DFT results

formula & symmetry & system & theory & remark & result & measured \\
\hline
ZrNbC2 & P4/mmm & - & LDA & - & average DOS within approximately ±0.4 eV of the Fermi level 0.306 states/eV per atom & - \\
manganese disulfide (MnS2) & Pa-3 & - & PBEsol & - & average DOS within approximately ±0.4 eV of the Fermi level 0.657 states/eV per atom; spin polarisation in the vicinity of the Fermi level -95.04 %; largest single-site spin moment (m_max) 1.032 μ_B & MnS2 (pyrite, Pa-3): ordered moment = 5 μB (for Mn) \\
rocksalt zirconium monocarbide & Fm-3m & - & PBEsol & - & average DOS within approximately ±0.4 eV of the Fermi level 0.159 states/eV per atom; G_Hill 170.8 GPa; aggregate Young's modulus Y (VRH) 413.4 GPa; elastic constant C11 497.5 GPa; elastic constant C12 107.4 GPa; elastic constant C44 156.3 GPa & shear modulus = 165 GPa (NaCl type), Young's modulus = 407 GPa (cubic, 293 K, polycrystal average from single-crystal data), C11 = 470 GPa (roughly, at room temperature, from phonon dispersion curves), C12 = 98.7 GPa (cubic, single crystal, 298 K), C44 = 159.3 GPa (rock salt, single crystal) \\
VWMoSi6 & Fmm2 & - & r2SCAN+SOC & doubtful: the average over energy may be far from the value at the Fermi level itself, and can even change the other way & average DOS within approximately ±0.4 eV of the Fermi level 0.278 states/eV per atom & - \\
Li2Fe2CS & P4mm & - & PBE & doubtful & average DOS within approximately ±0.4 eV of the Fermi level 0.467 states/eV per atom & - \\
B20 PtAl & - & gallium-for-aluminum substitution (Ga_Al), 25% Ga & optB86b-vdW & doubtful & average DOS within approximately ±0.4 eV of the Fermi level 0.194 states/eV per atom & - \\
Sn2Si4C5Ge & P3m1 & neutral hydrogen interstitial defect (H_i), 36-atom cell & vdW-DF-cx & - & average DOS within approximately ±0.4 eV of the Fermi level 0.090 states/eV per atom & - \\
AuCu3-type YSn3 & Pm-3m & - & r2SCAN & - & average DOS within approximately ±0.4 eV of the Fermi level 0.446 states/eV per atom & - \\
C54 TiSi2 & Fddd & - & PBE & - & average DOS within approximately ±0.4 eV of the Fermi level 0.366 states/eV per atom & - \\
LaAlFe2O6 & R32 & - & PBEsol & - & average DOS within approximately ±0.4 eV of the Fermi level 0.448 states/eV per atom; spin polarisation in the vicinity of the Fermi level -61.58 %; largest single-site spin moment (m_max) 2.424 μ_B & - \\
hexagonal barium cobaltite & - & neutral vacancy on the cobalt sublattice (V_Co), 30-atom cell & PBEsol & - & average DOS within approximately ±0.4 eV of the Fermi level 0.479 states/eV per atom; spin polarisation in the vicinity of the Fermi level -75.44 %; total magnetization of the cell 9 μ_B; largest single-site spin moment (m_max) 1.289 μ_B & - \\
Hf2Ti6CN7 & I4/mmm & neutral N vacancy (site 2 of 3), 32-atom cell & PBEsol & - & average DOS within approximately ±0.4 eV of the Fermi level 0.379 states/eV per atom & - \\
TaWSSe3 & P3m1 & neutral Ta vacancy, 24-atom cell & r2SCAN & - & average DOS within approximately ±0.4 eV of the Fermi level 0.281 states/eV per atom & - \\
LaB4C2 & Amm2 & chlorine-for-carbon substitution (Cl_C), 1 in 8 & r2SCAN & - & average DOS within approximately ±0.4 eV of the Fermi level 0.111 states/eV per atom & - \\
ZrV2 & I41/amd & hafnium-for-zirconium substitution (Hf_Zr), under -1.2% of biaxial strain in the (001) plane, 1 in 8 & r2SCAN & - & average DOS within approximately ±0.4 eV of the Fermi level 1.750 states/eV per atom & - \\
Cs2HgGeCl6 & Amm2 & neutral mercury interstitial (Hg_i), 30-atom cell & r2SCAN & - & average DOS within approximately ±0.4 eV of the Fermi level 0.047 states/eV per atom & - \\
SrCuP & P63/mmc & selenium-for-phosphorus substitution (Se_P), 1 in 8 & LDA & doubtful & average DOS within approximately ±0.4 eV of the Fermi level 0.232 states/eV per atom & - \\
Nb2Si3C5 & Imm2 & - & PBEsol & - & average DOS within approximately ±0.4 eV of the Fermi level 0.489 states/eV per atom; G_Hill 63.03 GPa; aggregate Young's modulus Y (VRH) 171.2 GPa; Voigt-Reuss-Hill Poisson ratio ν_VRH 0.358 & - \\
hexagonal iron germanide & - & - & PBE & - & average DOS within approximately ±0.4 eV of the Fermi level 0.824 states/eV per atom; spin polarisation in the vicinity of the Fermi level -48.22 %; largest single-site spin moment (m_max) 1.400 μ_B & ordered moment = 1.7 μB (hexagonal, for Fe, neutron diffraction) \\
HfZr3Al12 & Amm2 & - & PBE & doubtful: it relaxed to a cell whose proportions differ from the given one's by over 8% & average DOS within approximately ±0.4 eV of the Fermi level 0.262 states/eV per atom; mixing enthalpy with respect to I4/mmm ZrAl3 and I4/mmm HfAl3 0.117 meV/atom & - \\
TiPtS4 & P-3m1 & - & optB86b-vdW & - & average DOS within approximately ±0.4 eV of the Fermi level 0.232 states/eV per atom & - \\
Hf6C5 & C2/m & - & LDA & - & average DOS within approximately ±0.4 eV of the Fermi level 0.232 states/eV per atom & - \\
SnZnSeTe & R3m & gallium-for-tin substitution (Ga_Sn), 1 in 7 & PBE & - & average DOS within approximately ±0.4 eV of the Fermi level 0.249 states/eV per atom & - \\
ZrSnSe4 & C2/m & - & r2SCAN+rVV10 & - & average DOS within approximately ±0.4 eV of the Fermi level 0.194 states/eV per atom & - \\